DFT-HSE06 gives Ba2CuO2Cl (R-3m) a calculated energy gap of 3.88 eV.
Experimentally, As2O3 (phase not stated) has a band gap of 4.0 eV. DD-r2SCANH with spin-orbit coupling gives As2O3 (Cmc2_1) a calculated energy gap of 6.15 eV.
r2SCAN+rVV10 predicts that NaCl-type BaPo has a calculated energy gap of 1.74 eV.
When SrSnO3 (Pnma) is measured, the band gap is 3.9 eV (powder, 295 K, UV-Vis-NIR reflectance). DFT-r2SCAN gives orthorhombic SrSnO3 (Pnma) a calculated energy gap of 2.63 eV.
DFT-HSE06 gives ZnNiF6 (P312) a calculated energy gap of 3.92 eV.
DFT-HSE06 predicts that LaGeSbO6 (P312) has a calculated energy gap of 5.57 eV.
DFT-r2SCAN gives KNaHgO2 (P4/nmm) a calculated energy gap of 2.63 eV.
DFT-HSE06 predicts that K2Na5O2Cl3 (I4/mmm) has a calculated energy gap of 3.55 eV.
DFT-HSE06 predicts that BaIn2Te4 (Cccm) has a calculated energy gap of 1.67 eV.
DFT-r2SCAN predicts that NiH (Fm-3m) has a calculated energy gap of 0.00 eV.
DFT-r2SCAN predicts that La3Mg2Sb3O14 (R-3m) has a calculated energy gap of 3.66 eV.
DFT-HSE06 predicts that InAlWO6 (P312) has a calculated energy gap of 3.71 eV.